Simulation summary

[PBEsol] GeCSe₄ (C2/m), at 1.5 GPa: unit-cell parameter a = 11.07 Å, lattice parameter b = 6.203 Å, c = 8.292 Å, volumetric mass density = 4.673 g/cm^3, mean nearest-neighbour distance = 2.035 Å, shortest Se–X distance (X in the first shell) = 1.826 Å
[PBEsol] VMoN₂ (P3̄m1), +2.4% biaxial strain in the (0001) plane: unit-cell parameter a = 2.849 Å, c = 5.384 Å, volumetric mass density = 7.674 g/cm^3, mean nearest-neighbour distance = 2.102 Å, shortest N–X distance (X in the first shell) = 2.077 Å, distance from nitrogen to the furthest atom in its first coordination sphere = 2.175 Å
[r2SCAN] HgZn5Se6 (Pm): unit-cell parameter a = 7.047 Å, lattice parameter b = 4.058 Å, c = 9.975 Å, volumetric mass density = 5.828 g/cm^3, mean nearest-neighbour distance = 2.465 Å, β angle of the conventional unit cell = 90.12 degrees
[PBE] NaHF₂ (sodium hydrogen difluoride) (R3̄m): unit-cell parameter a = 3.535 Å, c = 13.87 Å, volumetric mass density = 2.058 g/cm^3, mean nearest-neighbour distance = 1.448 Å [experiment: a = 3.5 Å (F5_1 type), density = 2.14 g/cm³]
[r2SCAN+D3(BJ)] ZnSe (zinc selenide): unit-cell parameter a = 5.634 Å, volumetric mass density = 5.360 g/cm^3, mean nearest-neighbour distance = 2.440 Å, closest interatomic contact involving zinc = 2.440 Å [experiment: a = 5.668 Å (cubic, 300 K), density = 5.266 g/cm³]
[PBEsol] V₃RuCo₂Si₃ (Imm2), -2.4% biaxial strain in the (001) plane: unit-cell parameter a = 3.772 Å, lattice parameter b = 11.63 Å, c = 5.558 Å, volumetric mass density = 6.211 g/cm^3, mean nearest-neighbour distance = 2.316 Å, shortest Ru–X distance (X in the first shell) = 2.311 Å
[PBE] ordered W₀.₅Mo₀.₅Ru₃ (P6̄m2), -1.5% biaxial strain in the (11-20) plane: unit-cell parameter a = 5.453 Å, c = 4.295 Å, volumetric mass density = 13.13 g/cm^3, mean nearest-neighbour distance = 2.667 Å, shortest Mo–X distance (X in the first shell) = 2.664 Å, distance from molybdenum to the furthest atom in its first coordination sphere = 2.782 Å
[PBE+D3(BJ)] HfCl₄ (hafnium tetrachloride) (P2/c): unit-cell parameter a = 6.289 Å, lattice parameter b = 7.339 Å, c = 6.176 Å, volumetric mass density = 3.942 g/cm^3, mean nearest-neighbour distance = 2.384 Å, β angle of the conventional unit cell = 108.8 degrees [experiment: a = 6.327, b = 7.377, c = 6.2 Å (diffraction, on the paper's own axes), density = 3.9 g/cm³]
[PBEsol] Mn₂NiCuSb₂ (R3m), -0.8% uniaxial strain along [0001]: unit-cell parameter a = 4.187 Å, c = 20.32 Å, volumetric mass density = 7.682 g/cm^3, mean nearest-neighbour distance = 2.523 Å, shortest Sb–X distance (X in the first shell) = 2.511 Å, distance from antimony to the furthest atom in its first coordination sphere = 2.957 Å
[r2SCAN] Cu₂In₃ (C2/m), at 5 GPa: unit-cell parameter a = 5.505 Å, lattice parameter b = 3.145 Å, c = 10.66 Å, volumetric mass density = 8.611 g/cm^3, mean nearest-neighbour distance = 2.688 Å, shortest In–X distance (X in the first shell) = 2.685 Å
[PBE+D3(BJ)] SnPtS4 (C2/m), -1% biaxial strain in the (100) plane: unit-cell parameter a = 12.58 Å, lattice parameter b = 3.579 Å, c = 6.194 Å, volumetric mass density = 6.022 g/cm^3, mean nearest-neighbour distance = 2.421 Å, shortest S–X distance (X in the first shell) = 2.390 Å
[PBEsol] PbPtAs₂ (R3m), at 4 GPa: unit-cell parameter a = 3.987 Å, volumetric mass density = 9.263 g/cm^3, mean nearest-neighbour distance = 2.461 Å, avg. NN distance at the Pt site (4 neighbors) = 2.391 Å
[PBE] VFeNiSi (I4̄m2), at 12 GPa: unit-cell parameter a = 4.018 Å, c = 5.412 Å, volumetric mass density = 7.359 g/cm^3, mean nearest-neighbour distance = 2.422 Å, shortest V–X distance (X in the first shell) = 2.422 Å, distance from vanadium to the furthest atom in its first coordination sphere = 2.841 Å
[r2SCAN] LaScBr₄Cl₂ (Pm), +1.5% uniaxial strain along [001]: unit-cell parameter a = 8.572 Å, lattice parameter b = 3.779 Å, c = 8.888 Å, volumetric mass density = 3.713 g/cm^3, mean nearest-neighbour distance = 2.789 Å, shortest La–X distance (X in the first shell) = 2.805 Å
[PBE] PrCo6GaSi5 (P6mm): unit-cell parameter a = 5.033 Å, c = 7.694 Å
[LDA] CoNiGeSi (Pm), +1% biaxial strain in the (001) plane: unit-cell parameter a = 5.246 Å, lattice parameter b = 3.236 Å, c = 11.42 Å, volumetric mass density = 7.483 g/cm^3, mean nearest-neighbour distance = 2.271 Å, shortest Ni–X distance (X in the first shell) = 2.241 Å
[PBE] ferruccite (sodium fluoroborate) (Cmcm), +1% biaxial strain in the (001) plane: unit-cell parameter a = 7.004 Å, lattice parameter b = 6.377 Å, c = 6.900 Å, volumetric mass density = 2.366 g/cm^3, mean nearest-neighbour distance = 1.570 Å, shortest B–X distance (X in the first shell) = 1.416 Å [experiment: NaBF4 (Cmcm): a = 6.837, b = 6.262, c = 6.792 Å (diffraction, on the paper's own axes); unstrained NaBF4 (Cmcm): density = 2.47 g/cm³ (293.15 K)]
[PBEsol] PdCo11 (Pmm2), at 10 GPa: unit-cell parameter a = 2.464 Å, lattice parameter b = 11.86 Å, c = 4.250 Å, volumetric mass density = 10.10 g/cm^3, mean nearest-neighbour distance = 2.394 Å, avg. NN distance at the Pd site (12 neighbors) = 2.487 Å
[PBE] Zn2SnGeO6 (R3), -1% biaxial strain in the (0001) plane: unit-cell parameter a = 5.163 Å, c = 14.20 Å, volumetric mass density = 6.355 g/cm^3, mean nearest-neighbour distance = 1.964 Å, shortest Zn–X distance (X in the first shell) = 2.007 Å, distance from zinc to the furthest atom in its first coordination sphere = 2.272 Å
[PBEsol] MoAg (Cmmm), -1% uniaxial strain along [001]: unit-cell parameter a = 3.745 Å, lattice parameter b = 3.739 Å, c = 4.458 Å, volumetric mass density = 10.84 g/cm^3, mean nearest-neighbour distance = 2.646 Å, shortest Ag–X distance (X in the first shell) = 2.646 Å
[PBEsol] ordered Zr₀.₅Ti₀.₅O₂ (Cm): unit-cell parameter a = 12.79 Å, lattice parameter b = 3.865 Å, c = 6.773 Å, volumetric mass density = 4.212 g/cm^3, mean nearest-neighbour distance = 1.913 Å, β angle of the conventional unit cell = 107.0 degrees [experiment: Zr0.5Ti0.5O2 (orthorhombic, Pbcn): density = 5.15 g/cm³ (theoretical density from unit cell)]
[PBEsol] ordered Sn₀.₅Ge₂.₅N₄ (Pm), +1.2% biaxial strain in the (001) plane: unit-cell parameter a = 8.198 Å, lattice parameter b = 3.174 Å, c = 8.173 Å, volumetric mass density = 5.342 g/cm^3, mean nearest-neighbour distance = 1.854 Å, shortest N–X distance (X in the first shell) = 1.804 Å
[PBEsol] rock-salt barium telluride (Fm3̄m), -4.5% uniaxial strain along [111]: unit-cell parameter a = 6.942 Å, volumetric mass density = 5.273 g/cm^3, mean nearest-neighbour distance = 3.471 Å, shortest Te–X distance (X in the first shell) = 3.471 Å, distance from tellurium to the furthest atom in its first coordination sphere = 3.471 Å, mean lateral strain ε_lat = 1.612 % [experiment: unstrained BaTe (Fm-3m): density = 5.13 g/cm³ (298 K); unstrained BaTe (rock-salt, Fm-3m): a = 6.99 Å (298 K)]
[r2SCAN] NbMoPt₆ (P6̄m2), +2% uniaxial strain along [0001]: unit-cell parameter a = 5.517 Å, c = 4.741 Å, volumetric mass density = 18.06 g/cm^3, mean nearest-neighbour distance = 2.722 Å, shortest Pt–X distance (X in the first shell) = 2.691 Å, distance from platinum to the furthest atom in its first coordination sphere = 2.872 Å
[r2SCAN] YAl₅N₆ (P3̄m1): unit-cell parameter a = 2.964 Å, c = 14.57 Å, volumetric mass density = 4.613 g/cm^3, mean nearest-neighbour distance = 2.077 Å, shortest N–X distance (X in the first shell) = 2.042 Å, distance from nitrogen to the furthest atom in its first coordination sphere = 2.296 Å
[PBE] Er₅Co₃B (P6₃/mcm): unit-cell parameter a = 8.057 Å, c = 6.316 Å
[PBE] ordered Cd₀.₂₅Zn₀.₇₅O (Cm), +1% uniaxial strain along [100]: unit-cell parameter a = 12.50 Å, lattice parameter b = 3.353 Å, c = 5.862 Å, volumetric mass density = 5.720 g/cm^3, mean nearest-neighbour distance = 2.028 Å, shortest Zn–X distance (X in the first shell) = 1.980 Å
[PBEsol] Sr₂PbZrO₆ (Fm3̄m): unit-cell parameter a = 8.351 Å, volumetric mass density = 6.497 g/cm^3, mean nearest-neighbour distance = 2.240 Å
[PBEsol] Ti2Hf3Nb2C7 (Imm2), +0.75% biaxial strain in the (001) plane: unit-cell parameter a = 3.190 Å, lattice parameter b = 4.515 Å, c = 22.03 Å, volumetric mass density = 9.429 g/cm^3, mean nearest-neighbour distance = 2.222 Å, shortest C–X distance (X in the first shell) = 2.170 Å
[r2SCAN] In₂Ga₂SeTe₃ (Pmm2): unit-cell parameter a = 4.197 Å, lattice parameter b = 6.023 Å, c = 8.446 Å, volumetric mass density = 6.462 g/cm^3, mean nearest-neighbour distance = 2.916 Å, shortest Ga–X distance (X in the first shell) = 2.851 Å
[r2SCAN] TiMo₄Cr₃N₈ (P3m1), at 4 GPa: unit-cell parameter a = 2.795 Å, c = 21.71 Å, volumetric mass density = 7.909 g/cm^3, mean nearest-neighbour distance = 2.086 Å, shortest N–X distance (X in the first shell) = 2.022 Å, distance from nitrogen to the furthest atom in its first coordination sphere = 2.203 Å
[PBE] TaNbO₅ (Cmcm): unit-cell parameter a = 7.462 Å, lattice parameter b = 9.632 Å, c = 7.466 Å, volumetric mass density = 4.380 g/cm^3, mean nearest-neighbour distance = 1.916 Å, shortest Ta–X distance (X in the first shell) = 1.893 Å